Computed values

Sc4SN3 in Pm-3m, #221
functional: rSCAN
remark: doubtful: it includes the strain energy of another functional's geometry
ΔHf: -1.94 eV atom⁻¹

rutile GeO2 in P42/mnm, -0.75% biaxial strain in the (001) plane
functional: PW91
computed band gap: 1.62 eV
experimental value: unstrained GeO2 (rutile, P42/mnm): band gap = 4.68 eV

B3 BeTe, +3.6% biaxial strain in the (110) plane
functional: GFN1-xTB (tight binding)
energy difference ΔE with respect to the unstrained lattice: 32.92 meV atom⁻¹
mean in-plane normal stress in the tension-positive convention: 6.525 GPa

wurtzite AlN in P6_3mc, #186, at 3 GPa
functional: r2SCAN
volume: 10.2 Å³ per atom
experimental value: AlN (P63mc) at ambient pressure: volume = 10.43 Å³/atom (diffraction)

WSiC2 in P3m1, #156
functional: optB88-vdW
ΔHf: 0.20 eV atom⁻¹

rhombohedral Sb, -1% biaxial strain in the (0001) plane
functional: r2SCAN
unscreened plasma energy averaged over polarisation directions: 2.274 eV
in-plane Drude plasma frequency: 2.513 eV
unscreened plasma frequency along c: 1.696 eV
ρ0λ averaged over transport directions: 83.14 10⁻¹⁶ Ω m²
in-plane ρλ product: 71.72 10⁻¹⁶ Ω m²
c-axis resistivity scaling figure of merit (ρ0λ): 122.0 10⁻¹⁶ Ω m²

AuGa2 in Fm-3m, #225, +3% uniaxial strain along [001], other dimensions held
functional: PBEsol
bulk resistivity at room temperature: 10.2 micro-ohm cm
experimental value: unstrained AuGa2 (Fm-3m): resistivity = 12.9 μΩ cm (293 K, quoted from Jan and Pearson)

Ga3NP2 in I-4m2, #119, +0.75% biaxial strain in the (001) plane
functional: PET-OMat-S (machine-learned potential)
orientation-averaged phonon thermal conductivity at 300 K: 24.44 W m-1 K-1
lattice contribution to the thermal conductivity normal to the c axis at 300 K: 26.05 W m-1 K-1
mean κ_lat of the monoisotopic crystal at T = 300 K: 25.05 W m-1 K-1

AgCuAl2 in P2/m, #10
functional: PBEsol
volume: 14.8 Å³ per atom

HfTiC2 in P4/mmm
functional: PBEsol
volume: 11.2 Å³ per atom

Ti2AlC MAX phase
functional: vdW-DF
DOS within ~0.2 eV of EF: 0.341 states/eV per atom

GaAlSb2 in R-3m
functional: PBEsol
bulk modulus: 65 GPa

CaCu5-type YCu5
functional: r2SCAN
DOS within ~0.2 eV of EF: 0.483 states/eV per atom

CsCl-type TiOs
functional: r2SCAN
volume: 14.6 Å³ per atom
experimental value: volume = 14.47 Å³/atom (diffraction)

LiGaSb in P63mc, on the lattice of LiGaGe
functional: WC
computed band gap: 0.00 eV

Y4Bi3As in Pm-3m, #221
functional: LAK
remark: doubtful: it includes the strain energy of another functional's geometry
ΔHf: -0.99 eV atom⁻¹